formula	symmetry	case	method	remark	result	experiment
tetragonal Hg1 Li1 Rb1 Te2	I-4m2	-	PBEsol	-	average electron effective mass 0.09 m0	-
trigonal Al2 B6 N5 P3	P3m1	-	PBEsol	doubtful: the gap is so narrow that the bands may be crossed or inverted	calculated band gap 0.02 eV	-
orthorhombic Cd2 S3 Se1 Zn2	Cmm2	+2.4% uniaxial strain along [010]	r2SCAN	-	cell parameter a 7.985 Å; lattice constant b 8.226 Å; cell parameter along the c axis 5.674 Å; mass per unit volume 4.729 g/cm^3; mean nearest-neighbour distance 2.424 Å; distance from zinc to the closest atom in its first coordination shell 2.365 Å	-
monoclinic Ge2 S1 Se3	C2/m	-	rVV10	-	atomic volume 23.0 A^3/atom	-
hexagonal Co1 Ru2	P-62m	-	PBEsol	-	atomic volume 12.3 A^3/atom	-
delafossite LaCuO2	R-3m	-	r2SCAN	without LO-TO splitting	highest optical phonon frequency at Γ 652 cm^-1	highest zone-centre phonon 652 cm⁻¹ (3-layer polytype, powder, Raman)
monoclinic Ca2 In1 O6 Sb1	C2/m	-	r2SCAN	-	static k value 31.3	-
NaLaRuH6	F-43m	+4.5% shear strain between [001] and [110]	r2SCAN	-	softest optical mode frequency at q = 0 (negative if unstable) 147.8 cm^-1; direction-averaged optical dielectric constant 4.916; long-wavelength index of refraction (isotropic average) 2.217	-